DFT results

According to r2SCAN+rVV10, KPaCl6 (C2/m) has a heat of formation of -2.24 eV/atom.

According to r²SCAN, La2NSeF (C2/m) has a heat of formation of -2.71 eV/atom.

According to r²SCAN, ScRu2Ga (P4/mmm) has an electron occupation of the 4p subshell per gallium atom of 2.2 and a band center ε_4p − EF of occupied Ga states of -3.03 eV.

According to HSE06, BaUTaO6 (P-31c) has a largest magnitude of the magnetisation integrated over one U-centred atomic sphere of 0.89 μB.

According to r²SCAN, Zr2TaRu (Imm2) has a heat of formation of -0.26 eV/atom.

At the r²SCAN level, La2Mg15In2 (R-3m) shows an average imaginary part of the interband relative permittivity (800–2500 nm) of 62.

According to r²SCAN, Sc8GeSe4S3 (R-3m) has an atomic volume of 19.5 Å³ per atom.

At the r2SCAN+rVV10 level, C4H10ClNO (P-1) shows an atomic volume of 8.7 Å³ per atom. In experiments on it, the volume is 9.23 Å³/atom (diffraction).

According to r2SCAN+rVV10, C12H11NO3 (P-1) has a me* of 5.40 m₀.

At the r2SCAN+rVV10 level, Rb3KIn2I6 (C2/m) shows an electron occupation of the 4p subshell per rubidium atom of 6.0, an occupied Rb 4p band center relative to the valence band maximum of -10.40 eV, an electron occupation of the 3p subshell per potassium atom of 6.0, an occupied K 3p band center relative to the valence band maximum of -13.23 eV, an electron occupation of the 5s subshell per indium atom of 2.0 and an occupied In 5s band center relative to the valence band maximum of -2.43 eV.

According to r2SCAN+U+rVV10 shifted to the HSE06 gap, CoFeBr6 (C2/m) has a computed absorption edge offset above Eg of 0.41 eV, an energy at which direct absorption first reaches 10 per micrometre of 0.83 eV, an optical absorption coefficient for vertical transitions at a wavelength of 589 nm of 16 per μm and an ideal solar cell efficiency η (thickness L = 0.5 μm, direct absorption) of 0.2 %.

According to r²SCAN, Gd2Zn6Ge3 (P-62m) has a bulk elastic modulus of 88 GPa.

According to r2SCAN+rVV10, Pa2SnS6 (C2/c) has a m*_DOS (electrons) of 10 m₀, an effective density of states at the conduction band edge at 300 K of 7.9e+20 per cm³, a ΔE to next CB of 0.00 eV, a hole effective mass of 1.4 m₀, a hole density-of-states effective mass of 2.2 m₀ and an effective density of states in the valence band at 300 K of 8.1e+19 per cm³.

At the r²SCAN level, TbMg (Pm-3m) shows an elastic shear modulus of 20.5 GPa, a Young's modulus of elasticity of 52.6 GPa, a Poisson's ratio ν of 0.28, a calculated density of 5.54 g/cm3, a bulk modulus B of 40.3 GPa and a universal elastic anisotropy index of 4.3.

At the r²SCAN level, NaLuP2S6 (P-1) shows a me* of 1.20 m₀.

According to r2SCAN+rVV10, Ba4PdI4 (C2/m) has an elastic tensor component C46 of 0.5 GPa.

According to r2SCAN+rVV10, TlIn5S6 (P21/m) has a Bader volume averaged over Tl sites of 28.7 Å^3, a Bader volume averaged over In sites of 20.6 Å^3 and a Bader volume averaged over S sites of 28.2 Å^3.

According to r²SCAN, La5In (Cmmm) has an atomic volume of 34.1 Å³ per atom.

According to r2SCAN shifted to the HSE06 gap, AgIrF6 (C2/m) has an energy at which direct absorption first reaches 10 per micrometre of 1.56 eV and an ideal solar cell efficiency η (thickness L = 0.5 μm, direct absorption) of 29.0 %.

At the r²SCAN level, YbAg2Si2 (I4/mmm) shows a ⟨q_Bader⟩(Yb) of 1.48 e, a ⟨q_Bader⟩(Ag) of -0.35 e and a ⟨q_Bader⟩(Si) of -0.39 e.

According to r²SCAN, copper aluminate spinel has an atomic volume of 9.4 Å³ per atom. In experiments on it, the volume is 9.40 Å³/atom (diffraction).

According to r²SCAN, BaPdAgSn2 (P4/nmm) has an elastic shear modulus of 24.9 GPa, a Young's modulus of elasticity of 66.4 GPa, a Poisson's ratio ν of 0.33, a calculated density of 7.67 g/cm3, a bulk modulus B of 65.6 GPa and a universal elastic anisotropy index of 0.43.

At the r²SCAN level, KVP2S7 (C2) shows a B/G of 1.78, a longitudinal speed of sound of 3.87 km s⁻¹, a shear-wave speed cs of 2.20 km s⁻¹, an average sound speed v_avg of 2.44 km s⁻¹, a ΘD of 251 K and a theoretical minimum κL of 0.55 W/(m K).

At the r2SCAN+rVV10 level, ZnAlSn2As4 (I-42m) shows a plasma frequency ωp of 3.41 eV, a root mean square (RMS) electron velocity on the Fermi surface of 6.00 ×10⁵ m/s, a λ × ρ0 of 26.7 ×10⁻¹⁶ Ω m², a lowest free-carrier plasma energy of 2.87 eV, a largest intraband plasma frequency of 3.65 eV and a best-axis ρλ of 24.0 ×10⁻¹⁶ Ω m².

According to r2SCAN+U shifted to the HSE06 gap, AgMo3O6(PO4)2 (P21/m) has a RI at 589 nm (along b) of 2.20, a refractive index for 589 nm light polarised at an angle of 42° to the a-axis of 2.20 and a RI at 589 nm (21° from the c axis) of 2.59.

According to r²SCAN, gallium phosphate (GaPO4) (P21) has a computed rate of change of the minimum vertical gap with the natural logarithm of volume of -0.90 eV and a bulk modulus B of 21.8 GPa.

According to r²SCAN, CaLa2Zn2 (Cmcm) has a plasma frequency ωp of 2.62 eV, a root mean square (RMS) electron velocity on the Fermi surface of 2.65 ×10⁵ m/s, a λ × ρ0 of 21.5 ×10⁻¹⁶ Ω m², a lowest free-carrier plasma energy of 2.12 eV, a largest intraband plasma frequency of 2.84 eV and a best-axis ρλ of 18.4 ×10⁻¹⁶ Ω m².

According to r2SCAN+rVV10, CH3NdO7S (P41) has a ⟨q_Bader⟩(Nd) of 2.39 e, a ⟨q_Bader⟩(H) of 0.46 e, a ⟨q_Bader⟩(C) of 1.69 e, a ⟨q_Bader⟩(S) of 4.12 e and a ⟨q_Bader⟩(O) of -1.37 e.

At the r2SCAN+rVV10 level, RbTaI6 (F-43m) shows a minimum Ta–I interatomic distance of 2.75 angstrom and a minimum Rb–I interatomic distance of 4.00 angstrom.

According to r2SCAN+rVV10, Ni5SbTe2 (I4/mmm) has an electron occupation of the 5s subshell per tellurium atom of 1.8, a band center ε_5s − EF of occupied Te states of -12.01 eV, an electron occupation of the 5p subshell per tellurium atom of 4.3 and a band center ε_5p − EF of occupied Te states of -3.80 eV.

According to r2SCAN+rVV10, Ag2I2Cl5 (C2/m) has a silver 4d density of states at the Fermi energy per eV per silver atom of 0.55, an iodine 5p density of states at the Fermi energy per eV per iodine atom of 0.45 and a chlorine 3p density of states at the Fermi energy per eV per chlorine atom of 0.29.

According to r²SCAN, EuEr2S4 (Pnma) has a B/G of 1.77, a longitudinal speed of sound of 4.31 km s⁻¹, a shear-wave speed cs of 2.45 km s⁻¹, an average sound speed v_avg of 2.72 km s⁻¹, a ΘD of 283 K and a theoretical minimum κL of 0.62 W/(m K).